Simulation summary

We ran r2SCAN on K2TaNbO6 (space group #5) and found that its calculated band-gap energy is 4.21 eV. Measurements on KTa0.5Nb0.5O3 (alloy) find a band gap of 3.6 eV.
We ran PBE on TiCrAlC (space group #187) (P3m1 ordering, 0% unlike pairs) and found that its calculated band-gap energy is 0.00 eV.
We ran HSE06@PBE on Cs2Li2SiO4 (space group P-1) (-2.4% biaxial strain in the (100) plane) and found that its calculated band-gap energy is 5.67 eV.
We ran RPBE on TaW (space group Cmmm) (-1.5% uniaxial strain along [100]) and found that its calculated band-gap energy is 0.00 eV.
We ran PBE on WZ AlAs ((0001)-plane biaxial strain: -3%) and found that its calculated band-gap energy is 1.44 eV. Measurements on unstrained AlAs (F-43m) find a band gap of 2.16 eV (approximate).
When SnBi4Te7 (space group #164) ((0001)-plane biaxial strain: -1.5%) is calculated with rev-vdW-DF2, the calculated band-gap energy is 0.38 eV.
When B3P2As (space group #119) ([100] axis strained uniaxially by +0.5%) is calculated with r2SCAN+D3(BJ), the calculated band-gap energy is 1.20 eV.
We ran HSE06@PBE on YInSi2O7 (space group C2) (-1% uniaxial strain along [001]) and found that its calculated band-gap energy is 5.23 eV.
We ran PBEsol on Sc2InGaO6 (space group #8) ((001)-plane biaxial strain: -1.2%) and found that its calculated band-gap energy is 3.42 eV.
When wurtzite BN ((10-10)-plane biaxial strain: +1%) is calculated with GW (G₀W₀@PBE), the calculated band-gap energy is 6.76 eV. In the lab, unstrained BN (hexagonal, P63/mmc) shows a band gap of 6.0 eV (direct).
We ran HSE06 on BaF2 (space group #225) (fixed SrF2 cell) and found that its calculated band-gap energy is 9.46 eV. In the lab, unstrained BaF2 (fluorite, Fm-3m) shows a band gap of 10.59 eV (low temperature).
We ran r2SCAN on TiNb2CN2 (space group #156) ([11-20] axis strained uniaxially by +1.2%) and found that its calculated band-gap energy is 0.00 eV.
We ran HSE06 on SnO2 (space group #194) and found that its calculated band-gap energy is 3.53 eV. When SnO2 (P42/mnm) is measured, the band gap is 3.6 eV (300 K, optical).
When KCu3MnS4 (space group #215) is calculated with LDA, the calculated band-gap energy is 0.00 eV.
When BiMnS3 (space group #12) ((010)-plane biaxial strain: +2.25%) is calculated with r2SCANh, the calculated band-gap energy is 0.91 eV.
We ran LDA on CuIn (space group R-3m) and found that its calculated band-gap energy is 0.00 eV.
When GeSi7 (space group #156) is calculated with GFN1-xTB (tight binding), the calculated band-gap energy is 0.36 eV.
We ran HSE06 on VP2O7 (space group #4) ((100)-plane biaxial strain: +2.4%) and found that its calculated band-gap energy is 2.78 eV.
When Hf2ZrSiO8 (space group #8) is calculated with LDA, the calculated band-gap energy is 3.51 eV.
We ran PBE on Ni2PAsSe6 (space group Cm) and found that its calculated band-gap energy is 0.00 eV.
We ran PBE0@PBE on tetragonal LaOCl (space group #129) and found that its calculated band-gap energy is 7.13 eV.
When V2Ta3C5 (space group #12) is calculated with LDA (VWN), the calculated band-gap energy is 0.00 eV.
When KInTe2 (space group #140) is calculated with HSE06@PBE, the calculated band-gap energy is 1.72 eV.
We ran PW91 on Ba2PbGeF12 (space group #12) ([010] axis strained uniaxially by -3%) and found that its calculated band-gap energy is 2.57 eV.
We ran LDA on AgCuSn2 (space group #156) (fixed AgCuAl2 cell) and found that its calculated band-gap energy is 0.00 eV.
When Sc4InN5 (space group R-3m) is calculated with LDA (VWN), the calculated band-gap energy is 0.38 eV.
When La2Zr2O7 (space group #227) ([001] axis strained uniaxially by +4.5%) is calculated with HSE06, the calculated band-gap energy is 5.44 eV.
We ran HSEsol on Sr2TiSnO6 (space group #123) and found that its calculated band-gap energy is 3.42 eV.
We ran rev-vdW-DF2 on NbSe2 (space group #164) (fixed NbS2 cell) and found that its calculated band-gap energy is 0.00 eV. Experimentally, unstrained NbSe2 (trigonal prismatic polymorph) has a band gap of 0 eV (a metal, no gap).
When Hf2ZrSnS8 (space group #160) is calculated with HSE06, the calculated band-gap energy is 0.00 eV.
We ran PBE+D4 on Ga3AlN4 (space group #166) ((0001)-plane biaxial strain: -0.75%) and found that its calculated band-gap energy is 1.11 eV. Measurements on Al0.25Ga0.75N (alloy, amorphous) find an optical gap of 4.1 eV (film, from transmission cutoff near 300 nm, UV-visible transmission).
When InGaCuO4 (space group #160) ([0001] axis strained uniaxially by -2%) is calculated with PW91, the calculated band-gap energy is 0.00 eV.